Simulation summary

At the DFT (PBEsol) level, tetragonal Ca₄Bi₂O (space group I4/mmm, no. 139) (+3.6% shear strain between [001] and [100]) shows an electron band mass of 0.20 m₀.
At the PET-OMAD-S+D3(BJ) (machine-learned potential) level, tetragonal carbon tetrabromide (CBr₄) (space group I4̄2m, no. 121) shows an atomic volume of 27 Å³/atom. Experimentally, CBr4 (C2/c) has a volume of 31.88 Å³/atom (diffraction).
According to vdW-DF2, chalcopyrite cadmium silicon arsenide has an electron band mass of 0.04 m₀.
At the DFT-LDA level, orthorhombic MnFe₂Ni₅ (space group Cmmm, no. 65) shows a density of states N(E) averaged over approximately EF ± 0.2 eV of 1.084 states/eV per atom, a spin polarization near the Fermi level of -6.63 % and a highest spin moment of any atom of 2.530 μ_B.
At the DFT (PBEsol) level, orthorhombic Mg₅Y (space group Cmmm, no. 65) shows a density of states N(E) averaged over approximately EF ± 0.2 eV of 0.617 states/eV per atom.
At the HSE06 hybrid DFT level, rhombohedral Ge₃PbC₆ (space group R3m, no. 160) shows a calculated band gap Eg of 0.0 eV.
According to DFT (PBEsol), tetragonal BaNaSeF (space group P4/nmm, no. 129) has a hole conductivity effective mass (directional harmonic mean) of 0.878 m₀, a GH of 21.18 GPa, a Young's modulus (Voigt–Reuss–Hill average) of 54.00 GPa, a second-order elastic constant C11 of 77.17 GPa and a second-order elastic constant C12 of 18.38 GPa.
At the r2SCAN meta-GGA level, orthorhombic MgGeSbAs (space group Ama2, no. 40) (C2 order with 58% unlike pairs) shows a formation enthalpy of -0.2 eV/atom.
At the revTPSS level, FeSi-type manganese monosilicide shows a net magnetization of 0.5 μB per atom. When MnSi (P213) is measured, the saturation moment per atom is 0.2 μB (magnetization measurement).
According to DFT-LDA, CaPb2Te3 (space group P-3m1) has a hole conductivity effective mass (directional harmonic mean) of 0.198 m₀.
According to HSE06 hybrid DFT, orthorhombic stannic oxide (SnO₂) (space group Pbca, no. 61) (remark: doubtful: it includes the strain energy of another functional's geometry) has a formation enthalpy of -1.7 eV/atom. In the lab, SnO2 (tetragonal, P42/mnm) shows a formation enthalpy of -581 kJ/mol (293 K).
According to r2SCAN meta-GGA, orthorhombic TiNi₂Si₆ (space group Immm, no. 71) (-2% biaxial strain in the (010) plane) has a lattice parameter a of 3.574 Å, a cell length b of 6.621 Å, a unit cell dimension c of 10.43 Å, a D_calc of 4.489 g/cc, a mean NN distance of 2.372 Å and a shortest bond length from Si to its first coordination sphere of 2.320 Å.
According to MACE-MPA-0 (machine-learned potential), tetragonal MnPd₃Zn₄ (space group P4/mmm, no. 123) (+2% biaxial strain in the (001) plane) has an atomic volume of 14 Å³/atom.
At the PET-OMat-S (machine-learned potential) level, Be2Cd3Se2Te3 (space group R3m) shows a formation enthalpy of -0.4 eV/atom.
According to r2SCAN+rVV10, trigonal Ge₃Cl₂Br₄ (space group P3̄m1, no. 164) (remark: doubtful) has a hole conductivity effective mass (directional harmonic mean) of 3.439 m₀.
At the EV93 level, MgCdZn2O4 (space group Cmmm) shows an electron band mass of 0.21 m₀.